Simulation summary

rev-vdW-DF2 predicts that orthorhombic NTe (space group Cmcm, #63) (started as Cmcm) has a density of states within about 0.4 eV of the Fermi level of 0.240 states/eV per atom. r²SCAN+rVV10 gives tetragonal AuMg3Rh4 (space group I41/amd, #141) a density of states within about 0.4 eV of the Fermi level of 0.808 states/eV per atom. HISS predicts that tetragonal ClCoO3Sr2 (space group P4/nmm, #129) (spins alternating (100) planes) has a density of states within about 0.4 eV of the Fermi level of 0.184 states/eV per atom, a spin polarisation near the Fermi level of 26.75 % and a largest spin moment on one atom of 1.923 μB. As measured, ClCoO3Sr2 (P4/nmm) has an ordered moment of 2.82 μB (for Co, at 3 K, by neutron diffraction, on a powder). LAK predicts that rhombohedral C6GeHf6Sn (space group R3m, #160) has a density of states within about 0.4 eV of the Fermi level of 0.175 states/eV per atom. rMS-RPBEl gives tetragonal Mn4PbSc4Si3 (space group I4mm, #107) (no spin) a density of states within about 0.4 eV of the Fermi level of 0.803 states/eV per atom. PBEsol predicts that trigonal GaIn2N3Ti9 (space group P-3m1, #164) has a density of states within about 0.4 eV of the Fermi level of 1.085 states/eV per atom. WC gives orthorhombic HfS8VZr2 (space group C222, #21) a density of states within about 0.4 eV of the Fermi level of 0.396 states/eV per atom, a spin polarisation near the Fermi level of 67.42 % and a largest spin moment on one atom of 1.226 μB. PBEsol predicts that Fe6Al5Ge (space group Cmmm) has a density of states within about 0.4 eV of the Fermi level of 1.075 states/eV per atom, a spin polarisation near the Fermi level of -47.11 % and a largest spin moment on one atom of 0.691 μB. HSE06 gives tetragonal ordered Cr2Al0.5Ga0.5 (space group P4/nmm, #129) a density of states within about 0.4 eV of the Fermi level of 0.472 states/eV per atom. LDA (VWN) gives LaSc2O4 (space group Cmcm) a density of states within about 0.4 eV of the Fermi level of 0.298 states/eV per atom. r2SCAN gives monoclinic MoPt4Si6W (space group Pm, #6) (-2% biaxial strain in the (001) plane) a density of states within about 0.4 eV of the Fermi level of 0.202 states/eV per atom, an energy relative to the unstrained cell of 15.97 meV/atom and a mean in-plane stress, positive in tension of -8.707 GPa. PBEsol predicts that monoclinic CaSi4U (space group Cm, #8) (remark: not the ground state) has a density of states within about 0.4 eV of the Fermi level of 1.175 states/eV per atom, a spin polarisation near the Fermi level of 39.01 %, a largest spin moment on one atom of 1.899 μB and an energy relative to the Pmma order of 14.60 meV/atom. r2SCAN predicts that trigonal Cu3Na3NiO6Zn2 (space group P31m, #157) (remark: doubtful: the average over energy may be far from the value at the Fermi level itself, and can even change the other way) has a density of states within about 0.4 eV of the Fermi level of 0.325 states/eV per atom. HISS gives orthorhombic AlCd5Ir6 (space group Immm, #71) a density of states within about 0.4 eV of the Fermi level of 0.341 states/eV per atom. MS-PBEl gives orthorhombic B6InN4Sb3 (space group Imm2, #44) a density of states within about 0.4 eV of the Fermi level of 0.134 states/eV per atom. r2SCAN gives monoclinic Al7Nb2Ni2Ta (space group Cm, #8) (+3% uniaxial strain along [010], other dimensions held) a density of states within about 0.4 eV of the Fermi level of 0.599 states/eV per atom, an energy relative to the unstrained cell of 11.62 meV/atom and a uniaxial stress, positive in tension of 8.181 GPa.